Calculated properties

[DFT-PBEsol] Pt2Si3 (P63/mmc): cell volume per atom = 16 Å³ per atom
[DFT (r2SCAN)] NaInSi2O6 (No. 15): cell volume per atom = 12 Å³ per atom [experiment: volume = 11.59 Å³/atom (diffraction)]
[DFT (r2SCAN)] LiCo2Ni5 (Fmm2): cell volume per atom = 11 Å³ per atom
[DFT (r2SCAN)] MgBe2Se3 (Cc): cell volume per atom = 20 Å³ per atom
[HSEsol] MoSi2-type OsAl2: cell volume per atom = 14 Å³ per atom
[DFT (r2SCAN)] RbCu4Se3 (P4/mmm): cell volume per atom = 20 Å³ per atom
[DFT (r2SCAN)] Li2AgAsS4 (No. 121): cell volume per atom = 21 Å³ per atom
[DFT (r2SCAN)] FeAl6Si2 (No. 189): cell volume per atom = 15 Å³ per atom